LiCoP (#189) by r2SCAN+rVV10 -> total magnetic moment per atom 0.00 μB/atom
YCl3 (#194) by HSE06 hybrid DFT -> theoretical direct band gap 4.71 eV, theoretical band gap with SOC 4.71 eV
Li2Si2O5 (P2/c) by r2SCAN meta-GGA -> total magnetic moment per atom 0.00 μB/atom
Bi5GaSi6O21 (#1) by B3LYP -> formation energy -2.21 eV atom⁻¹
α-Li2O by r2SCAN meta-GGA -> density 2.08 g/cm³, energy relative to competing phases -734 meV/atom, cohesive energy 3.98 eV atom⁻¹; vs experiment: density 2013 kg/m³ (298 K), cohesive energy 1168 kJ/mol (atomization energy of the solid, per formula unit)
Ca23PtSb8(BO3)8 (11-22) (#187) by r2SCAN meta-GGA -> surface energy γ 1.12 J/m^2
Ca9Ni8FeO18 (C2/m) by r2SCAN+U -> bulk modulus 154 GPa
Ga4AsP3 (P-43m) by r2SCAN meta-GGA -> V/N 20.9 Å³/atom
MgSi4C4O (01-14) (#156) by r2SCAN+rVV10 (remark: may be polar) -> surface energy γ 3.51 J/m^2
NbO(AsO4) (#62) by DD-r2SCANH with spin-orbit coupling -> offset of the lowest direct gap above the band gap computed with DD-r²SCANH 0.00 eV
CsNbTeO6 (#46) by r2SCAN meta-GGA -> density 5.39 g/cm³, energy relative to competing phases -75 meV/atom, cohesive energy 5.02 eV atom⁻¹
CsTh6Al9Si7As2 (#187) by r2SCAN meta-GGA -> V/N 22.6 Å³/atom
Ta4N3 (10-11) (#166) by r2SCAN meta-GGA -> E_vac − EF 4.47 eV
LaSI (#61) by r2SCAN meta-GGA -> density 5.08 g/cm³, energy relative to competing phases 20 meV/atom, cohesive energy 4.92 eV atom⁻¹; vs experiment: density 5.18 g/cm³ (orthorhombic, X-ray density)
TiGeBi (#129) by r2SCAN meta-GGA -> density 9.09 g/cm³, energy relative to competing phases 173 meV/atom, cohesive energy 3.88 eV atom⁻¹, density of states at the Fermi level 0.48 per eV per atom
Be2SiC2 (P42/nmc) by r2SCAN meta-GGA -> density 2.83 g/cm³, energy relative to competing phases 185 meV/atom, cohesive energy 5.60 eV atom⁻¹
TaMo5Te8 (P31), (20-21) surface by r2SCAN meta-GGA -> surface energy γ 0.38 J/m^2
GeNb2O6 (#15) by DFT (PBEsol) -> total magnetic moment per atom 0.00 μB/atom
Ti3B2N2 (R-3m), dilute Cu solute by r2SCAN meta-GGA -> solution energy of Cu 2.11 eV, heat of solution of copper at its solubility limit 2.11 eV, Cu-induced volume change per dopant atom 8.8 Å^3, change in heat of solution ΔH_sol on going from the elemental reference to saturation 0.00 eV
BiAsO4 (#11) by r2SCAN+D4 -> formation energy -1.47 eV atom⁻¹; vs experiment: BiAsO4 (phase not stated): formation enthalpy -795.21 kJ/mol, or -1.3736 eV/atom (298.15 K)
Ni2O3 (#167) by r2SCAN meta-GGA -> density 6.17 g/cm³, energy relative to competing phases -11 meV/atom, cohesive energy 4.63 eV atom⁻¹, density of states at the Fermi level 0.32 per eV per atom; vs experiment: Ni2O3 (phase not stated): density 4.83 g/cm³
CuTcO4 (#14) by r2SCAN meta-GGA -> total magnetic moment per atom 0.00 μB/atom
Bi2O(SeO3)(SeO4) (C2/c) by r2SCAN+rVV10, quasi-harmonic to first order -> average linear CTE at 300 K (r2SCAN) 16.2 10⁻⁶/K, r2SCAN average linear TEC in the range 300–1000 K 17.2 10⁻⁶/K, Grüneisen γ (300 K, r²SCAN) 1.02, isochoric temperature derivative of pressure at 300 K from r2SCAN 2.28 MPa/K
CuAl2PN4 (101) (#121) by r2SCAN meta-GGA -> surface energy γ 2.29 J/m^2
MgZnTe2 (#122) by r2SCAN+rVV10 -> bulk modulus 45 GPa
NiRh8 (#139) by r2SCAN meta-GGA -> modulus of rigidity (G) 146 GPa, Young's modulus 372 GPa
SiTeS (#9) by r2SCAN+rVV10 -> theoretical VBM–CBM gap 1.96 eV
La2IrGe3 (#69) by r2SCAN+rVV10 -> density 8.37 g/cm³, energy relative to competing phases -18 meV/atom, cohesive energy 5.64 eV atom⁻¹, density of states at the Fermi level 0.32 per eV per atom
Nb2AuC (P63/mmc) by r2SCAN meta-GGA -> theoretical VBM–CBM gap 0.00 eV
alpha-Zn3P2 (101) by r2SCAN meta-GGA -> surface energy γ 0.43 J/m^2
Nd12Pt7In (#140) by r2SCAN meta-GGA -> density 10.04 g/cm³, energy relative to competing phases -10 meV/atom, density of states at the Fermi level 0.77 per eV per atom
c-BP by r2SCAN meta-GGA -> theoretical direct band gap 3.60 eV; vs experiment: BP (F-43m): smallest direct gap 4.25 eV (film, photo- and electroreflectance)